When NaGe3SbTe5 [R3m] is calculated with r2SCAN+rVV10, the E_f is -0.2 eV/atom.
When B20 cobalt monosilicide [P213] is calculated with r2SCAN, the upshift of the highest-wavenumber Raman line at 1% compressive linear strain is 22.2 cm^-1.
Experimentally, N2 (solid) has a density of 1016 kg/m³ (30 K). When nitrogen (N) [R-3c] is calculated with r2SCAN+D4, the density ρ is 1.07 g/cm3 and the energy above the convex hull of competing phases is -36 meV atom⁻¹.
When La4O4Se3 [Amm2] is calculated with r2SCAN+rVV10, harmonic, the lowest cell-doubling phonon frequency (r2SCAN, negative if imaginary) is 25 cm^-1, the maximum Γ-point phonon frequency ω_max (r²SCAN, no non-analytic term correction) is 477 cm^-1, the lowest Γ-point optical phonon frequency (r2SCAN, negative if imaginary) is 41 cm^-1, the mean vibrational frequency from the r²SCAN functional is 215 cm^-1, the zero-point energy (r2SCAN) is 40.0 meV atom⁻¹ and the upper bound over lower bound of the lowest forbidden phonon frequency range (DFT-r2SCAN, 1 if there is none) is 1.21.
When GaInCu2S4 [I-4] is calculated with r2SCAN, the magnetic moment is 0.0 μ_B/atom.
When La2Fe2Se5 [Cmc21] (gap: own, wavelength: 589, thickness: 500) is calculated with r2SCAN with independent particles and r2SCAN's gap, where absorption reaches 1 per μm, the threshold energy hν for an absorption coefficient of 1 per micron is 0.47 eV.
When Bi3In2Ba2 [Cmcm] is calculated with r2SCAN, the vF (rms) is 4.37 10⁵ m/s, the a-axis plasma energy ħω_p is 2.55 eV, the b-axis plasma energy ħω_p is 1.74 eV and the ωp,c is 2.77 eV.
We ran r2SCAN with the coupling to phonons on Zn17La2 [R-3m] and found that its Sommerfeld constant from r2SCAN with any spin-orbit coupling correction included is 11.64 mJ/(mol K²).
We ran r2SCAN on a (110) slab of Al5CoFe4 [P4/mmm] and found that its work function φ is 4.6 eV.
We ran r2SCANh on zirconium molybdate (ZrMo2O8) [Pmn21] and found that its magnetic moment is 0.0 μ_B/atom.
We ran Meep, on r2SCAN with the gap of HSE06 on BiWSbO6 [C2] and found that its wire-grid polarization extinction ratio (PER) at 248 nm is 9.5 dB and its wire grid polariser transmission at 248 nm is 67 %.
When GaGd3O6 (Cmc21) is measured, the volume is 13.89 Å³/atom (diffraction). When GaGd3O6 [Cmc21] is calculated with r2SCAN, at 300 K with vibrations, the r2SCAN volume at room temperature including vibrational effects is 14.01 Å³/atom.